Calculated properties

Within PET-OMAD-S (machine-learned potential), TlAlPAs in R3m is found to have a volume of 25 Å³ per atom. Within r²SCAN+D3(BJ), ordered KCl$_{0.5}$Br$_{0.5}$ in R$\bar{3}$m (+0.5% (0001) biaxial strain) is found to have a volume of 33 Å³ per atom. L12 YAl3 in Pm-3m was studied in DFT-LDA, where its volume equals 18 Å³ per atom. Within MACE-MPA-0 (machine-learned potential), MnFe$_{2}$Co in Pmmm (-0.75% strain applied along the [100] axis) is found to have a volume of 12 Å³ per atom. CoZnO2 in R-3m was studied in rigid-ion Morse (force field), where its volume equals 9 Å³ per atom. Within PET-OMat-S (machine-learned potential), Sc$_{3}$CdB in Pm$\bar{3}$m (6 GPa) is found to have a volume of 19 Å³ per atom. Ni2GeSi in Pmn21 was studied in PET-OMat-S (machine-learned potential), where its volume equals 13 Å³ per atom. RuCoNi$_{2}$Si$_{8}$ in Cmmm (+2.25% (001) biaxial strain) was studied in PET-OMat-S (machine-learned potential), where its volume equals 14 Å³ per atom. Experimentally, CdTe (F-43m) has a volume of 34.01 Å³/atom (diffraction). cinnabar-type CdTe in P3121 was studied in DFT (PBE), where its volume equals 32 Å³ per atom. Within PET-OMat-S (machine-learned potential), NaBaCeAsO6 in F-43m is found to have a volume of 14 Å³ per atom. Within SevenNet-l3i5 (machine-learned potential), TaMo in Cmmm is found to have a volume of 17 Å³ per atom. Within DFT-LDA, ZnCdAl in P4mm (-2% uniaxial strain along [110]) is found to have a volume of 17 Å³ per atom. In experiments on LiFePO4 (Pnma), the volume is 10.39 Å³/atom (293 K, diffraction). Within DFT (PBEsol), LiFePO$_{4}$ in I$\bar{4}$ is found to have a volume of 12 Å³ per atom. In experiments on AgInO2 (R-3m), the volume is 14.63 Å³/atom (diffraction). delafossite AgInO$_{2}$ was studied in DFT (PBEsol), where its volume equals 15 Å³ per atom. Within DFT (PBE), YSc in P$\bar{6}$m2 (+1.2% (0001) biaxial strain) is found to have a volume of 29 Å³ per atom. As measured, Sc3InB (Pm-3m) has a volume of 18.96 Å³/atom (diffraction). Within CHGNet 0.3.0 (machine-learned potential), antiperovskite Sc$_{3}$InB is found to have a volume of 20 Å³ per atom. Within MACE-MPA-0 (machine-learned potential), ordered Zn$_{0.5}$Cd$_{0.5}$Ga$_{0.5}$In$_{1.5}$O$_{4}$ in R3m is found to have a volume of 13 Å³ per atom. MnVBiSb in P3m1 (2 GPa) was studied in DFT (PBEsol), where its volume equals 20 Å³ per atom. ordered Hf$_{0.25}$Zr$_{0.25}$Ti$_{0.5}$W$_{2}$ in P3m1 (+2.4% (0001) biaxial strain) was studied in DFT (r2SCAN), where its volume equals 18 Å³ per atom. Ge2Si3 in R-3m was studied in PET-OMat-S (machine-learned potential), where its volume equals 22 Å³ per atom. MoSeTe in P-6m2 (P-6m2 order with 0% unlike pairs) was studied in PBE+D3(BJ), where its volume equals 22 Å³ per atom. Ag$_{5}$NiSn$_{2}$ in Pmm2 (3 GPa) was studied in PET-MAD-S 1.6 (machine-learned potential), where its volume equals 17 Å³ per atom. Within RPBE, ordered ZnSe$_{0.5}$Te$_{0.5}$ in P$\bar{4}$m2 (+0.5% (100) biaxial strain) is found to have a volume of 28 Å³ per atom. Experimentally, AgNbO3 (Pbcm) has a volume of 12.15 Å³/atom (292 K, diffraction). Within MACE-MPA-0 (machine-learned potential), AgNbO$_{3}$ in Cmcm is found to have a volume of 13 Å³ per atom.